First-principles data

According to an optimally tuned hybrid with spin-orbit coupling, Y5Bi2InS12 in C2/c has a computed bandgap of 2.39 eV.
According to r²SCAN+rVV10, Mo13N24 in C2/m has a volume of 9.7 Å³ per atom.
At the r²SCAN level, trigonal Mo₃₆Se₄₃ in #143 shows a formation energy from the elements of -0.54 eV/atom.
At the r²SCAN level, the (221) surface of W3Ni2N in P4132 (no spin) shows a surface energy per unit area of 3.06 J m⁻².
At the HSE06 level, NaB3N in P-3m1 shows a computed bandgap of 2.34 eV.
According to r²SCAN+rVV10, against HSE06's band edges, interstitial H in HgBe2Te3 in I-4m2 has an EC − ED of 1.44 eV, an energy of the defect's acceptor level (E_VBM = 0) of 0.49 eV, a deepest defect level measured from the nearest band edge of 0.49 eV and a formation energy of H_i⁺ at the VBM of 1.38 eV.
At the r²SCAN level, tetragonal LaO(O₂) in #115 shows a site magnetic moment (max.) of 0.30 Bohr magnetons, a Js of 0.00 T and a lowest energy among non-FM spin configurations, referenced to FM of -1.1 meV per magnetic atom.
At the r²SCAN level, the (001) surface of Y3IrO in Cmcm shows a surface energy per unit area of 1.02 J m⁻².
According to HSE06, tetragonal MgInSbTe in #84 has a computed smallest valence-to-conduction band separation at the same k-point of 1.70 eV and a computed energy gap including spin-orbit interaction of 1.51 eV.
At the r²SCAN level, Th2AlC in Pmma (no spin) shows a computed bandgap of 0.00 eV.
At the SCAN level, Cr3SnC6SbTe2 in P3m1 shows a site magnetic moment (max.) of 3.38 Bohr magnetons, a Js of 0.00 T, an absolute value of the spin polarization at EF of 0.00 % and a lowest energy among non-FM spin configurations, referenced to FM of -260 meV per magnetic atom.
According to r²SCAN, a neutral In monovacancy (V(In)) in tetragonal BaPt₂In₂ in #139 has a change in net magnetic moment per vacancy of 0.00 Bohr magnetons.
According to HSE06, triclinic KCa₇GaSn₆Te₇O₄₂ in #1 has a computed bandgap of 4.50 eV.
According to r²SCAN+rVV10, the tetragonal Hg₃ZnTe₄(001) surface in #121 has an ionization energy of 5.29 eV.
According to r²SCAN, rhombohedral Y₂Ru₃Ir in #166 has a formation energy from the elements of -0.46 eV/atom.
At the r²SCAN+rVV10 level, the tetragonal silver monoiodide(116) surface in #129 (remark: perhaps lowered by a distortion) shows a surface energy per unit area of 0.26 J m⁻².
According to the study of adsorption in BEEF-vdW (on RPBE's structures), the (100) surface of Ni2AsP in P21/c (slab: large) has a BEEF-vdW ensemble spread of the H* binding energy of 0.11 eV, a BEEF-vdW ensemble spread of the S* binding energy of 0.12 eV and a σ_BEEF-vdW(ΔE_ads(H) − ΔE_ads(S)) of 0.14 eV.
According to r²SCAN+D4, monoclinic dibismuth tetroxide in #15 has a ρ of 9.47 g/cm³ and a decomposition energy ΔEd (compound minus competing phases) of -10 meV per atom.
According to band alignment in G0W0 (on r²SCAN's bands), the (0001) surface of rhombohedral Sb2Te3 in R-3m has an IP (G0W0) of 5.19 eV and an EA (G0W0, most stable surface) of 4.69 eV.
According to r²SCAN, rock-salt chromium(III) nitride in #225 has an incompressibility of 268 GPa. Experimentally, it has a bulk modulus of 257 GPa (powder, 300 K, synchrotron X-ray diffraction in a large-volume press).
According to HSE06, PbLu2UO8 in I-4m2 has a computed bandgap of 1.51 eV.
According to r²SCAN+rVV10, BaSn12Te13 in R-3 has a ρ of 6.30 g/cm³, a decomposition energy ΔEd (compound minus competing phases) of 21 meV per atom and a cohesive energy Ec of 3.34 eV/atom.
At the r²SCAN level, the (130) surface of V3NiO in Cmcm shows a workfunction of 4.00 eV.
At the r²SCAN level, orthorhombic LiMoP in #59 shows a magnetic moment per atom of 0.00 μB per atom.
At the HSE06 level, rhombohedral Sr₂Ca₂Ge₂S₃ in #166 shows a computed smallest valence-to-conduction band separation at the same k-point of 0.93 eV and a computed energy gap including spin-orbit interaction of 0.86 eV.
According to r²SCAN, the rhombohedral CaCoSc₂SbI₄(112̄0) surface in #160 (spin-paired calculation) has a surface energy per unit area of 0.51 J m⁻².
At the r²SCAN level, Tl3TaSe4 in I-43m shows a formation energy from the elements of -0.71 eV/atom.
At the r²SCAN+U level, the double perovskite Ba₂NiMoO₆(331) surface in #225 (remark: may be polar) shows a surface energy per unit area of 1.17 J m⁻².
At the r²SCAN+rVV10 level, trigonal Tm₇P₃S₆ in #162 shows a ρ of 6.59 g/cm³ and a decomposition energy ΔEd (compound minus competing phases) of 16 meV per atom.
According to r²SCAN+rVV10, rhombohedral Rb₂SrSb₄O₁₂ in #148 has a magnetic moment per atom of 0.00 μB per atom.
At the r²SCAN level, orthorhombic K₂CdH₄ in #62 shows an incompressibility of 17 GPa.
At the r²SCAN level, monoclinic Sc₃ThHfCN₄ in #12 shows a volume of 13.0 Å³ per atom.